Within SCAN, rhombohedral manganese bismuth telluride (Bi₂MnTe₄) (space group R3̄m) is found to have an isotropic shear modulus of 15.3 GPa, an isotropic Young's modulus of 38.0 GPa, an isotropic Poisson's ratio of 0.242, an elastic constant C11 of 63.4 GPa, an elastic constant C12 of 21.0 GPa and an elastic constant C13 of 13.8 GPa.

Within HSE06, LuNi2B2C (space group I4/mmm) is found to have an isotropic shear modulus of 76.5 GPa, an isotropic Young's modulus of 203 GPa, an isotropic Poisson's ratio of 0.329, an elastic constant C11 of 288 GPa, an elastic constant C12 of 158 GPa and an elastic constant C13 of 152 GPa. Experiment gives LuNi2B2C (I4/mmm) a C11 of 293.9 GPa (77 K, ultrasonic phase method) and a C12 of 163.4 GPa (77 K, ultrasonic phase method).

Within LDA, corundum-type dititanium trioxide (space group R3̄c) is found to have an isotropic shear modulus of 92.4 GPa, an isotropic Young's modulus of 247 GPa, an isotropic Poisson's ratio of 0.336, an elastic constant C11 of 376 GPa, an elastic constant C12 of 201 GPa and an elastic constant C13 of 188 GPa. In experiments on it, the shear modulus is 93.92 GPa (α-Al2O3 type, 300 K, Hill average of single-crystal constants, ultrasonic pulse) and the Poisson's ratio is 0.303 (α-Al2O3 type, 300 K, Hill average of single-crystal constants, ultrasonic pulse).

Within SCAN, sursassite (Mn₂Al₃Si₃O₁₁(OH)₃) is found to have an isotropic shear modulus of 84.0 GPa, an isotropic Young's modulus of 212 GPa, an isotropic Poisson's ratio of 0.259, an elastic constant C11 of 233 GPa, an elastic constant C12 of 95.7 GPa and an elastic constant C13 of 88.0 GPa.

zinc-blende indium monoantimonide (space group F4̄3m) was studied in vdW-DF2, where its isotropic shear modulus equals 15.6 GPa, its isotropic Young's modulus equals 39.5 GPa, its isotropic Poisson's ratio equals 0.265, its elastic constant C11 equals 41.7 GPa, its elastic constant C12 equals 21.1 GPa and its elastic constant C13 equals 21.1 GPa. Experiment gives it a shear modulus of 24.2 GPa (zincblende, isotropic polycrystal average), a Young's modulus of 61.9 GPa (zincblende, isotropic polycrystal average), a Poisson's ratio of 0.27 (sphalerite), a C11 of 67.17 GPa (zincblende, single crystal, 298 K) and a C12 of 36.5 GPa (single crystal, 298 K, adiabatic).

Within LAK, KTP-type RTP is found to have an isotropic shear modulus of 55.2 GPa, an isotropic Young's modulus of 138 GPa, an isotropic Poisson's ratio of 0.248, an elastic constant C11 of 170 GPa, an elastic constant C12 of 46.6 GPa and an elastic constant C13 of 50.5 GPa.

Within HSE06, half-Heusler titanium cobalt antimonide is found to have an isotropic shear modulus of 87.6 GPa, an isotropic Young's modulus of 223 GPa, an isotropic Poisson's ratio of 0.273, an elastic constant C11 of 305 GPa, an elastic constant C12 of 93.2 GPa and an elastic constant C13 of 93.2 GPa. Experimentally, it has a Young's modulus of 196 GPa (half-Heusler, polycrystal, PEM).

hexagonal Ti₂InC (space group P6₃/mmc) was studied in B3LYP, where its isotropic shear modulus equals 99.1 GPa, its isotropic Young's modulus equals 237 GPa, its isotropic Poisson's ratio equals 0.197, its elastic constant C11 equals 294 GPa, its elastic constant C12 equals 68.7 GPa and its elastic constant C13 equals 51.2 GPa.

Within HSE06+D3, dhcp La (space group P63/mmc) is found to have an isotropic shear modulus of 17.2 GPa, an isotropic Young's modulus of 42.1 GPa, an isotropic Poisson's ratio of 0.224, an elastic constant C11 of 51.2 GPa, an elastic constant C12 of 19.8 GPa and an elastic constant C13 of 7.2 GPa. When it is measured, the shear modulus is 14.3 GPa (α, 298 K), the Young's modulus is 38 GPa (dhcp) and the Poisson's ratio is 0.28 (dhcp, 300 K).

rock-salt magnesium monosulfide (space group Fm3̄m) was studied in optB88-vdW, where its isotropic shear modulus equals 54.6 GPa, its isotropic Young's modulus equals 132 GPa, its isotropic Poisson's ratio equals 0.211, its elastic constant C11 equals 146 GPa, its elastic constant C12 equals 41.8 GPa and its elastic constant C13 equals 41.8 GPa.

Within r²SCAN, hexagonal ReB2 (space group P63/mmc) is found to have an isotropic shear modulus of 292 GPa, an isotropic Young's modulus of 688 GPa, an isotropic Poisson's ratio of 0.178, an elastic constant C11 of 675 GPa, an elastic constant C13 of 127 GPa and an elastic constant C33 of 1079 GPa. When it is measured, the shear modulus is 276 GPa (polycrystal, 300 K, resonant ultrasound spectroscopy), the Young's modulus is 661 GPa (hexagonal ReB2 type, 295 K, resonant ultrasound spectroscopy), the Poisson's ratio is 0.21 (hexagonal ReB2 type, 295 K, resonant ultrasound spectroscopy), the C11 is 674 GPa (hexagonal ReB2 type, 295 K, resonant ultrasound spectroscopy), the C13 is 185 GPa (295 K, resonant ultrasound spectroscopy) and the C33 is 1023 GPa (hexagonal ReB2 type, 295 K, resonant ultrasound spectroscopy).

scheelite-type barium tungsten oxide (space group I4₁/a) was studied in PBEsol, where its isotropic shear modulus equals 25.3 GPa, its isotropic Young's modulus equals 67.0 GPa, its isotropic Poisson's ratio equals 0.322, its elastic constant C11 equals 97.9 GPa, its elastic constant C12 equals 58.2 GPa and its elastic constant C13 equals 43.9 GPa.

perovskite potassium zinc trifluoride was studied in vdW-DF3-opt2, where its isotropic shear modulus equals 37.0 GPa, its isotropic Young's modulus equals 96.1 GPa, its isotropic Poisson's ratio equals 0.298, its elastic constant C11 equals 136 GPa, its elastic constant C12 equals 51.1 GPa and its elastic constant C13 equals 51.1 GPa. Experimentally, it has a shear modulus of 39.2 GPa (Voigt average of measured elastic constants), a Poisson's ratio of 0.289 (perovskite, 295 K, Hill average of measured single-crystal constants, ultrasonic pulse), a C11 of 134.5 GPa and a C12 of 52.7 GPa.

zinc-blende GaSb (space group F-43m) was studied in r²SCAN+D3, where its isotropic shear modulus equals 35.4 GPa, its isotropic Young's modulus equals 87.7 GPa, its isotropic Poisson's ratio equals 0.238, its elastic constant C11 equals 89.0 GPa, its elastic constant C12 equals 39.2 GPa and its elastic constant C13 equals 39.2 GPa. As measured, it has a shear modulus of 34 GPa (polycrystal, 298 K), a Young's modulus of 88 GPa (zincblende, isotropic polycrystal average), a Poisson's ratio of 0.31 (zincblende), a C11 of 88.5 GPa (cubic, 298 K) and a C12 of 40.3 GPa (at 298 K, from ultrasonic wave velocities).

tetragonal thallium indium selenide was studied in revPBE+D3, where its isotropic shear modulus equals 16.7 GPa, its isotropic Young's modulus equals 42.1 GPa, its isotropic Poisson's ratio equals 0.264, its elastic constant C11 equals 47.7 GPa, its elastic constant C12 equals 16.8 GPa and its elastic constant C13 equals 16.6 GPa. In the lab, it shows a C11 of 42.11 GPa (single crystal, ultrasonic pulse-echo overlap), a C12 of 12.59 GPa (single crystal, ultrasonic pulse-echo overlap) and a C13 of 8.93 GPa (single crystal, ultrasonic pulse-echo overlap).

Within PBEsol, LiCrGe2O6 (space group P21/c) is found to have an isotropic shear modulus of 56.0 GPa, an isotropic Young's modulus of 143 GPa, an isotropic Poisson's ratio of 0.276, an elastic constant C11 of 190 GPa, an elastic constant C12 of 87.2 GPa and an elastic constant C13 of 73.0 GPa.